Formula & Space group & Method & Formation energy [eV/atom] & observed \\
\hline
K2NaSbS4 & I-42m & r²SCAN+rVV10 & -1.04 & - \\
monoclinic Cu2SiS3 & Cc & DFT (r2SCAN) & -0.55 & - \\
orthorhombic MgCdP$_4$ & F222 & r²SCAN+rVV10 & -0.32 & - \\
V2MoC3 & P63/mmc & DFT (r2SCAN) & -0.42 & - \\
orthorhombic CsSbTeO$_6$ & Imma & DFT (r2SCAN) & -1.53 & - \\
ZnAl2As2S & Cmc21 & hybrid DFT (HSE06) & -0.72 & - \\
monoclinic Mo$_8$Si$_{15}$ & C2/m & DFT (r2SCAN) & -0.43 & - \\
Ag2NiV2O7 & C2/c & r²SCAN+U & -1.63 & - \\
trigonal CsNi$_3$ScHf$_2$Te$_6$ & P31m & DFT (r2SCAN) & -0.97 & - \\
Cu & - & DFT (r2SCAN) & 0.00 & - \\
orthorhombic La$_7$Te$_8$ & Cmcm & r²SCAN+rVV10 & -1.83 & - \\
monoclinic Dy$_2$ScAlTeSe$_5$ & Cm & r²SCAN+D4 & -1.71 & - \\
trigonal (SF$_3$)(BF$_4$) & P3 & r²SCAN+rVV10 & -2.37 & (SF3)(BF4) (phase not stated): formation enthalpy -2025 kJ/mol, or -2.332 eV/atom (298 K) \\
rhombohedral SrCu$_2$Si & R$\bar{3}$m & DFT (r2SCAN) & -0.32 & - \\
olivine-type Li$_2$ZnBr$_4$ & - & r²SCAN+rVV10 & -1.41 & - \\
cubic FeSc$_3$O$_6$ & Ia$\bar{3}$ & r²SCAN+U & -3.36 & - \\
Na3Li3As2 & Cmce & DFT (r2SCAN) & -0.67 & - \\
MgNi2Si & Fm-3m & DFT-PBEsol & -0.42 & - \\
layered lithium cobaltate & R-3m, no. 166 & r²SCAN+U & -1.70 & formation enthalpy -679.6 kJ/mol (powder, 300 K) \\
rhombohedral Ba$_3$V$_2$S$_8$ & R$\bar{3}$m & HSEsol & -1.62 & - \\
rhombohedral Hf$_3$ZrC$_4$ & R$\bar{3}$m & DFT (r2SCAN) & -1.06 & - \\
rhombohedral GdAlSiO & R$\bar{3}$m & DFT (r2SCAN) & -1.71 & - \\
trigonal SrMgIr$_2$O$_6$ & P$\bar{3}$1m & DFT (r2SCAN) & -1.70 & - \\
triclinic MgAl$_3$NOF$_{12}$ & P1 & r²SCAN+rVV10 & -3.34 & - \\